Calculated properties

Formula & Space group & System & Theory & Result & observed \\
\hline
cubic PbHfO3 & - & 5 GPa & SevenNet-l3i5 (machine-learned potential) & mean atomic volume 14 Å^3/atom & PbHfO3 (Pbam) at ambient pressure: volume 14.12 Å³/atom (diffraction) \\
defect chalcopyrite CdGa2Te4 & - & - & PBE & mean atomic volume 34 Å^3/atom & volume 31.32 Å³/atom (diffraction) \\
Heusler Co2MnSi & Fm-3m & - & PBEsol & ρ 7.764 g/cm³; mean nearest-neighbour distance 2.407 Å; lattice parameter along the a axis 5.560 Å; average distance from the Si site to its 8 nearest neighbors 2.407 Å & a = 5.66 Å (polycrystal, 295 K, X-ray diffraction) \\
PdMg & Pm-3m & on the lattice of PdAl & PBE & DOS within ~0.2 eV of E_F 0.435 states/eV per atom; ⟨v_F⟩ 7.836 10⁵ m/s & - \\
Sr2Cu2VF12 & P-1 & - & PBE+U & mean atomic volume 15 Å^3/atom & - \\
NbSeTe & - & ultrathin sheet & PBEsol & vacuum work function 5.1 eV & - \\
Au5CuSn6 & P-3m1 & - & PBEsol & lattice parameter along the a axis 4.302 Å; length of lattice vector c 16.29 Å; ρ 11.20 g/cm³; mean nearest-neighbour distance 2.746 Å & - \\
Cr4S3OBr4 & - & ultrathin sheet, biaxially strained in plane by +1% & LDA & maximum spin magnetic moment on a single atom 3.209 Bohr magnetons; E(ε) − E(0) 2.025 meV per atom; mean in-plane 2D stress (positive = tensile) 1.269 N/m & - \\
PdPt3SiGe3 & Pm & (010) biaxial strain, ε = +0.8% & PBE+rVV10L & DOS within ~0.2 eV of E_F 0.253 states/eV per atom & - \\
calcite-type ZnCO3 & - & uniaxial [0001] strain of -1.2% & PBEsol & total (electronic + ionic) dielectric constant 10 & unstrained ZnCO3 (R-3c): static permittivity 9.58 (powder, coaxial line at 900 MHz) \\
Ca2ZrTiO6 & P4/mmm & - & rSCAN & calculated E_g^dir 3.005 eV & - \\
SnGeO2 & Pmn21 & - & rev-vdW-DF2 & m_h* (harmonic average over directions) 0.647 m0 & - \\